Computed values

According to PBEsol, C15 LaCo2 in Fd-3m has a volume of 15 Å3/atom.
According to r2SCAN, GeS2 in P3121 (+1.5% biaxial strain in the (0001) plane) has a volume of 24 Å3/atom. In experiments on unstrained GeS2 (I-42d), the volume is 22.88 Å³/atom (diffraction).
According to LDA, ScK₂F₅ in P4/mmm has a formation energy of -3.6 eV per atom.
At the HISS level, Ga₄BAs₃Sb₂ in R3m (constrained to the Al₄BAs₃Sb₂ lattice) shows a calculated band gap Eg of 0.0 eV.
At the PBEsol level, Zn₂CdSe₃ in P3m1 shows a volume of 24 Å3/atom.
At the PBEsol level, Hg₂SrAs₂ in R3̄m (remark: doubtful: the cell is unstable against strain in DFT) shows a C11 of 101.4 GPa, a C12 of 34.64 GPa, a C13 of -0.28 GPa, a C33 of 16.98 GPa and a C44 of -19.94 GPa.
At the r2SCAN level, Ga₆PAs₃Sb₂ in P4̄m2 shows a lowest zone-centre optic mode frequency (negative when imaginary) of 48.50 cm-1, a Tr(κL)/3 at room temperature of 22.22 W m⁻¹ K⁻¹, a κL (⊥ c, 300 K) of 25.06 W m⁻¹ K⁻¹, a c-axis κ_lat at room temperature of 16.53 W m⁻¹ K⁻¹ and a κl,avg (300 K, no isotope scattering) of 22.65 W m⁻¹ K⁻¹.
According to LDA (VWN)+SOC, LiRh₂Ti in P4/mmm has a DOS near EF (about ±0.2 eV) of 0.422 states/eV per atom and a ⟨vF⟩ of 5.527 10⁵ m/s.
At the PET-OMAD-S (machine-learned potential) level, AuSrBaSb in F4̄3m shows an arithmetic mean of the Voigt and Reuss shear moduli of 18.75 GPa, a VRH-averaged elastic modulus E of 48.33 GPa, a C11 of 75.36 GPa, a C12 of 19.49 GPa, a C44 of 14.29 GPa and a Hill-averaged Poisson ratio of 0.289.
At the WC level, YTaGe in P4/nmm shows a calculated band gap Eg of 0.0 eV.
According to PBEsol, IrNbTa₂ in Fm3̄m has an electron-phonon coupling strength λ of 0.325 and an electronic mean free path at room temperature of 17.92 nm.
According to HSE06, PdRuZr₄ in P4/mmm has a lowest zone-centre optic mode frequency (negative when imaginary) of 74.91 cm-1.
According to PET-OMAD-S (machine-learned potential), Pd in R3̄m has a θD from the mean sound velocity of 225.1 K. Experiment gives Pd (Fm-3m) a Debye temperature of 274 K (low-temperature value).
According to LDA, Au4Sn3GeAs4 in P1 has a calculated band gap Eg of 0.0 eV.
According to optB88-vdW, Cu₂Ir in C2/m has a DOS near EF (about ±0.2 eV) of 1.233 states/eV per atom.
According to PBEsol, BaMg2ZnGa in I4mm has a product of resistivity and electron mean free path in the ab plane of 17.46 10⁻¹⁶ Ω m², a ρλ along the c-axis of 14.86 10⁻¹⁶ Ω m², a Hill-averaged Poisson ratio of 0.273, a longitudinal acoustic velocity (polycrystalline average) of 3.952 km/s, a transverse acoustic velocity vT in polycrystalline form of 2.209 km/s and a θD from the mean sound velocity of 250.2 K.
At the r2SCAN level, CdZn3Se3Te in R3m shows a formation energy of -0.7 eV per atom.
At the HSE06 level, CuAu₅ in P6̄2m (constrained to the Au₅Ag lattice) shows a DOS near EF (about ±0.2 eV) of 0.250 states/eV per atom.
At the r²SCAN+rVV10 level, CoSbS in Pca2₁ shows a formation energy of -0.4 eV per atom.
According to HSE06, In₂Te₅ in I4/m (-4.5% (001) biaxial strain) (remark: without LO-TO splitting) has a highest optical phonon frequency at Γ of 196 cm-1.
According to MACE-MPA-0 (machine-learned potential), RhIr₃Co₂Ta₂ in Fmmm (remark: without LO-TO splitting) has a highest optical phonon frequency at Γ of 250 cm-1.
At the SG4 level, LaKFr₂I₆ in Fm3̄m shows a volume of 54 Å3/atom.
According to PBEsol, ZnAgIn₂ in P4mm has a lowest zone-centre optic mode frequency (negative when imaginary) of 25.43 cm-1.
According to PBEsol+D3(BJ), ZnSiPAs in Cc has a CBM effective mass of 0.34 m_0.
At the r2SCAN level, RhLaAs in I4₁md ((001) biaxial strain, ε∥ = -2.25%, ε⊥ = 0) shows a DOS near EF (about ±0.2 eV) of 0.500 states/eV per atom, a strain energy of 16.55 meV/atom and an average in-plane stress (σxx + σyy)/2 (tensile > 0) of -5.643 GPa.
At the LDA level, BiScS₂ in C2/c shows a DOS near EF (about ±0.2 eV) of 0.136 states/eV per atom.
At the HISS level, ZnCoSb in F4̄3m shows a DOS near EF (about ±0.2 eV) of 0.450 states/eV per atom and a ⟨vF⟩ of 8.813 10⁵ m/s.
According to PBEsol, Co₃KCs₂Se₆ in C2/m (-2.4% (100) biaxial strain) has a lowest zone-centre optic mode frequency (negative when imaginary) of 56.19 cm-1.
At the PET-MAD-S 1.6 (machine-learned potential) level, ordered CaZn₀.₇₅Cd₀.₂₅Si in Imm2 shows a θD from the mean sound velocity of 401.2 K.
At the r2SCAN level, CuLiZr₄ in Cmmm shows a lowest zone-centre optic mode frequency (negative when imaginary) of 103.3 cm-1.
At the r²SCAN+D3(BJ)-ATM level, Ga₇N₂P₄As in R3m shows a formation energy of -0.3 eV per atom.
According to optPBE-vdW, CuCNS in P6₃mc (-0.5% (101̄0) biaxial strain) has a strain energy of 0.378 meV/atom and an average in-plane stress (σxx + σyy)/2 (tensile > 0) of -0.581 GPa.